Q: What does DFT (PBEsol) give for the CuPt-ordered In0.5Ga0.5Sb (11-20) surface (R3m) (4.4 Å thick film)?
A: The E_vac − E_VBM is 4.7 eV.

Task: estimate the HSE06@PBE result for a two-dimensional (2D) nanosheet of ordered MoS1.5Se0.5 (P2/m) (2L).
Answer: E_vac − E_VBM 5.8 eV

Q: What does DFT (LDA) give for the AlN3Sc2 (110) surface (I4/mmm) (11.0 Å thick film)?
A: The E_vac − E_VBM is 4.0 eV.

Q: What does DFT (PBE) give for the ordered Al0.5Ga0.5N (11-20) surface (P3m1) (6.3 Å thick film)?
A: The E_vac − E_VBM is 5.8 eV.

Q: What does DFT (PBEsol) give for the S2Zr (100) surface (Pca2_1) (12.8 Å thick film)?
A: The E_vac − E_VBM is 4.2 eV.
When S2Zr (P-3m1) is measured, the ionisation energy is 6.9 eV (single crystal, (001) face, photoemission threshold).

Task: estimate the HSEsol result for N substituting for S in a sheet of Pt3SSe5 (1 in 4) (remark: doubtful).
Answer: E_vac − E_VBM 6.4 eV

Q: What does DFT (PBEsol) give for the ordered ZnS0.5Se0.5 (11-20) surface (R3m) (5.8 Å thick film)?
A: The E_vac − E_VBM is 5.8 eV.

Q: What does r2SCAN+rVV10 give for a two-dimensional (2D) nanosheet of Hf3S4Se4Zr (P3m1) (2L) (remark: doubtful)?
A: The E_vac − E_VBM is 6.0 eV.